Simulation summary

According to LDA, D019 YAl3 (P63/mmc) has a formation energy of -0.5 eV/atom. In experiments on YAl3 (P63/mmc), the formation enthalpy is -186 kJ/mol (give or take 0.019, at 298 K, by high-temperature Calvet calorimetry). According to rVV10, CsCl-type TmAu (Pm-3m) has a formation energy of -0.9 eV/atom. According to revTPSS, orthorhombic PbBr2 has a formation energy of -0.9 eV/atom. As measured, it has a formation enthalpy of -278.7 kJ/mol (orthorhombic, 298 K). At the PBE0 level, Lu1 Ni1 Si3 (Cmmm) shows a formation energy of -0.7 eV/atom. According to RPBE, β-NaFeO2-type LiGaS2 has a formation energy of -1.0 eV/atom. According to optB88-vdW, Ag7AsS6 (P213) has a formation energy of -0.1 eV/atom. In the lab, Ag7AsS6 (P213) shows a formation enthalpy of -201 kJ/mol (by electromotive force measurements). At the AM05 level, β-KBH4 shows a formation energy of -0.4 eV/atom. As measured, KBH4 (Fm-3m) has a formation enthalpy of -54.7 kcal/mol (298 K, solution calorimetry). At the LAK level, Au1 Cl4 Rb1 (C2/c) shows a formation energy of -1.2 eV/atom. Measurements on it find a formation enthalpy of -614 kJ/mol (isoperibol solution calorimetry). According to BLYP, K2EuGeSe5 (P21/c) (remark: it relaxed far from the starting structure) has a formation energy of -1.1 eV/atom. At the r2SCAN0 level, Bi4 O12 Si3 (I-43d) shows a formation energy of -2.2 eV/atom. According to revTPSS, ulexite (NaCaB5O6(OH)6·5H2O) has a formation energy of -1.5 eV/atom. According to revPBE+D3, CoBr2 (P-3m1) (remark: D3 may have made this false) has a formation energy of -0.3 eV/atom. Measurements on it find a formation enthalpy of -52.8 kcal/mol (298 K). According to B3LYP, rhombohedral perovskite CsGeCl3 (remark: it relaxed far from the starting structure) has a formation energy of -1.5 eV/atom. At the rev-vdW-DF2 level, L12 NbRh3 shows a formation energy of -0.5 eV/atom. According to r²SCAN, Nd10 O1 Se14 (I41/acd) has a formation energy of -2.3 eV/atom. At the SCAN level, ScCl3 (R-3) shows a formation energy of -2.5 eV/atom. As measured, it has a formation enthalpy of -922 kJ/mol (298 K). According to GGA-PBE, Cs2 P2 Se6 Sn1 (P21/c) has a formation energy of -0.6 eV/atom. At the HSE level, Cu1 Nb3 O8 (P21/c) shows a formation energy of -2.4 eV/atom. At the revPBE+D3 level, D024 ZrPd3 (P63/mmc) shows a formation energy of -0.9 eV/atom. Experiment gives it a formation enthalpy of -337.6 kJ/mol (powder, direct synthesis calorimetry). At the r2SCAN+D3 level, Na2MnGe2Se6 (I4/mcm) (remark: D3 may have made this false) shows a formation energy of -0.8 eV/atom. At the r2SCAN+D3 level, Ce1 Ru2 Si2 (I4/mmm) shows a formation energy of -0.9 eV/atom. According to revPBE+D3, Te2 W1 (Pmn21) has a formation energy of -0.1 eV/atom. Measurements on it find a formation enthalpy of -38 kJ/mol, or -0.131 eV/atom (single crystal, 298.15 K, fluorine combustion calorimetry). At the LDA level, half-Heusler MnNiSb (F-43m) shows a formation energy of 0.0 eV/atom. At the HSE06, corrected for spin-orbit coupling level, P2 Se6 Sn2 (P21/c) shows a formation energy of -0.3 eV/atom. According to vdW-DF2, Bi1 I1 O4 (Pca21) has a formation energy of -0.9 eV/atom. According to r2SCAN+rVV10, Ga5 Gd3 O12 (Ia-3d) has a formation energy of -2.8 eV/atom. According to SCAN, AlB2-type HoB2 has a formation energy of -0.6 eV/atom. At the B3LYP level, Cs1 Er1 Te3 Zn1 (Cmcm) shows a formation energy of -1.3 eV/atom. At the r2SCAN+D3 level, SiB6 (Pm-3m) (remark: D3 may have made this false) shows a formation energy of 0.5 eV/atom. When SiB6 (phase not stated) is measured, the formation enthalpy is -122 kJ/mol. At the GGA-PBE level, B1 YbAs shows a formation energy of -1.1 eV/atom. Experimentally, YbAs (Fm-3m) has a formation enthalpy of -1.34 eV/atom (NaCl structure). According to r2SCAN+rVV10, corrected for spin-orbit coupling, Eu1 O4 W1 (I41/a) has a formation energy of -2.9 eV/atom. According to HSE, Hf3 Si2 (P4/mbm) has a formation energy of -0.9 eV/atom.